Computed values

| Crystal | Space group | Case | Functional | Remark | Result | lab value |
|---|---|---|---|---|---|---|
| Cs2LiLuCl6 | No. 225 | - | r2SCAN | - | volume 28.2 Å³/atom | - |
| SrLaCuSe3 | Pnma | - | r2SCAN | - | volume 26.6 Å³/atom | - |
| ordered Zr0.5Ti0.5O2 | No. 18 | - | r2SCAN | without LO-TO splitting | highest zone-center phonon frequency 791 cm-1 | Zr0.5Ti0.5O2 (zirconium titanate, Zr/Ti disordered, Pbcn): highest zone-centre phonon = 790 cm⁻¹ (powder, Raman spectroscopy) |
| HfZn | No. 221 | - | r2SCAN | - | density 11.48 g/cm³; energy above competing phases 11 meV/atom; cohesive energy 4.15 eV/atom; states at Fermi level 0.23 per eV per atom | - |
| yttrium orthovanadate (YVO4) | No. 141 | (1 0 0) slab | the study of adsorption in HSE06+D4 (starting from r²SCAN's structures) | - | adsorption energy of OH by HSE06+D4 2.26 eV | - |
| Gd5Pd2Sb | I4/mcm | (105) surface | r2SCAN | - | surface energy 0.95 J/m2 | - |
| MgCoAl4 | No. 51 | (0 1 1) slab, no spin | r2SCAN | - | surface energy 1.30 J/m2 | - |
| Nd2SnTe | No. 141 | - | r2SCAN | - | bulk modulus 55 GPa | - |
| Sr2GaGeP | No. 36 | - | HSE06 | - | volume 26.9 Å³/atom | - |
| TmNiGa4 | Cmcm | - | r2SCAN | - | volume 16.4 Å³/atom | - |
| SrCaGe | No. 129 | - | r2SCAN | - | volume 33.8 Å³/atom | SrCaGe (Pnma): volume = 30.77 Å³/atom (diffraction) |
| Cu2SnBr6 | No. 148 | - | r²SCAN+rVV10 | - | bulk modulus 21 GPa | - |
| CsPt | No. 194 | - | r2SCAN | - | density 7.40 g/cm³; energy above competing phases 127 meV/atom; cohesive energy 3.27 eV/atom; states at Fermi level 0.48 per eV per atom | - |
| Sc3CoIn2 | No. 123 | - | r2SCAN | - | density 5.81 g/cm³; energy above competing phases 1 meV/atom; cohesive energy 4.10 eV/atom; states at Fermi level 0.46 per eV per atom | - |
| Sc2NiAl8 | No. 123 | interstitial Zn | r2SCAN | - | binding energy of one added Zn atom -1.42 eV; voltage for one added Zn atom -0.71 V; volume that one added Zn atom takes up 9.0 Å³; change of the cell's net moment with one Zn atom added 0.00 μB | - |
| La5Al2 | No. 15 | - | r2SCAN | - | volume 31.5 Å³/atom | - |
| C15 lanthanum dialuminide | - | - | r2SCAN | - | phonon-limited resistivity at 300 K 50.1 μΩ cm | - |
| SrCo7B16O32 | C2 | - | r²SCAN+U | - | net magnetic moment 0.05 μB/atom | - |
| Ga4NbO8 | No. 12 | - | r2SCAN | - | shear modulus 74 GPa; Young's modulus 192 GPa | - |
| LaV3O9 | No. 20 | - | r2SCAN | - | shear modulus 19 GPa; Young's modulus 50 GPa | - |
| SrAl5 | No. 191 | (21-31) slab | r²SCAN+rVV10 | - | work function 3.72 eV | - |
| Hf5N4 | C2/m | no spin | r2SCAN | - | density 13.62 g/cm³; cohesive energy 7.36 eV/atom; states at Fermi level 0.364 per eV per atom | - |
| AlCl3 | C2/m | (021) surface | r²SCAN+rVV10 | - | surface energy 0.23 J/m2 | - |
| O'3-sodium nickel oxide | No. 12 | - | a learned potential, on slabs that it relaxed and DFT didn't | - | mean surface energy of the equilibrium shape, from slabs that a learned potential relaxed and DFT didn't 0.74 J/m²; share of the equilibrium shape on its main form of face, from slabs that a learned potential relaxed and DFT didn't 53 %; flatness of the equilibrium shape, from slabs that a learned potential relaxed and DFT didn't 1.5; elongation of the equilibrium shape, from slabs that a learned potential relaxed and DFT didn't 1.08; sphericity of the equilibrium shape, from slabs that a learned potential relaxed and DFT didn't 0.80 | - |